## InPdMg5 in P4/mmm, tetragonal
DFT-PBEsol results
average volume per atom: 20.9 Å³ per atom

## Ni6Zr2HfSc3 in C2/m, monoclinic, biaxial ε_∥ = -1%, (001) plane
r2SCAN+rVV10 results
average volume per atom: 15.6 Å³ per atom

## InZnSc2 in Fm-3m, cubic
HSEsol results
average volume per atom: 20.0 Å³ per atom

## NaCuHgSiSSe3 in P1
DFT-PBEsol results
average volume per atom: 23.6 Å³ per atom

## Hf2RuZn in Fm-3m
DFT-PBEsol results
average volume per atom: 17.1 Å³ per atom

## Pt3S2Se2Te2 in Cm, monoclinic
optPBE-vdW results
remark: doubtful: it relaxed to a cell whose proportions differ from the given one's by over 8%
average volume per atom: 22.9 Å³ per atom

## PdPtIn2 in Fm-3m
DFT-HSE06 results
average volume per atom: 17.5 Å³ per atom

## In2ScYN4 in P2/m, monoclinic, biaxial ε_∥ = +1.2%, (001) plane
PET-OMat-S+D3(BJ) (machine-learned potential) results
average volume per atom: 13.0 Å³ per atom

## Mo2SSe2Te in R3m, rhombohedral, biaxial ε_∥ = +2.4%, (0001) plane
MACE-MPA-0+D3(BJ) (machine-learned potential) results
average volume per atom: 20.8 Å³ per atom

## CuAuC8N6 in Cm
HSE06+D3 results
average volume per atom: 15.4 Å³ per atom

## MoW4Nb in C2/m, monoclinic, uniaxial strain ε = +3% along [010]
HISS results
average volume per atom: 16.1 Å³ per atom

## LiGeN in P63mc, hexagonal
mBEEF results
average volume per atom: 11.9 Å³ per atom

## KAs4O6Cl in P6/mmm, hexagonal
DFT-PBEsol results
average volume per atom: 17.8 Å³ per atom
observed: volume 17.68 Å³/atom (diffraction)

## Mg2PtO4 in Imma
DFT-PBEsol results
average volume per atom: 11.1 Å³ per atom

## Pb4AsSbBr2 in P2/m, monoclinic
r2SCAN+rVV10+SOC results
average volume per atom: 31.6 Å³ per atom

## AgIn2 in P4/nmm
DFT-PBEsol results
average volume per atom: 22.1 Å³ per atom
observed: AgIn2 (I4/mcm): volume 22.17 Å³/atom (diffraction)

## Ga3InBa in I-4m2, tetragonal, biaxial ε_∥ = +3%, (001) plane
PET-MAD-S 1.6 (machine-learned potential) results
average volume per atom: 25.1 Å³ per atom

## Ca2MgNBi in P4/mmm
PET-OMAD-S (machine-learned potential) results
average volume per atom: 20.8 Å³ per atom

## Sn2GeSi5 in P3m1, trigonal, biaxial ε_∥ = -1.6%, (0001) plane
DFT-r2SCAN results
average volume per atom: 23.2 Å³ per atom

## GeSi2 in P-3m1, trigonal, biaxial ε_∥ = -0.5%, (0001) plane
Tersoff (force field) results
average volume per atom: 20.7 Å³ per atom

## AuAgPt2Zr8 in I4/mmm, tetragonal, biaxial ε_∥ = -1.6%, (100) plane
DFT-HSE06 results
average volume per atom: 20.2 Å³ per atom

## CoRuY4 in I422, tetragonal
BLYP results
average volume per atom: 24.9 Å³ per atom

## ZrYB4 in Immm, orthorhombic
DFT-r2SCAN results
average volume per atom: 11.2 Å³ per atom

## ZrSrO2Se in P4mm, tetragonal
PET-OMAD-S (machine-learned potential) results
average volume per atom: 19.0 Å³ per atom

## CuCd2GaTe4 in I-42m
DFT-PBEsol results
average volume per atom: 30.3 Å³ per atom

## VZrB4 in P6/mmm, hexagonal, (1+1) SL
SCAN results
average volume per atom: 8.9 Å³ per atom

## AlGaPbSe4 in P4/nbm, tetragonal
DFT-PBEsol results
average volume per atom: 25.5 Å³ per atom

## BAl3Sb4 in R3m, rhombohedral
DFT-HSE06 results
average volume per atom: 26.5 Å³ per atom

## WPt3Zn2 in P4/mmm
rev-vdW-DF2 results
average volume per atom: 14.8 Å³ per atom

## RuCaSrH6 in F-43m, cubic
DFT-PBEsol results
average volume per atom: 11.0 Å³ per atom

## TiSn2Se4Te2 in C2/m, monoclinic
rev-vdW-DF2 results
remark: doubtful: it relaxed to a cell whose proportions differ from the given one's by over 8%
average volume per atom: 28.4 Å³ per atom

## Pb4SSe2Te in R3m, at 6 GPa
DFT-PBEsol results
average volume per atom: 26.3 Å³ per atom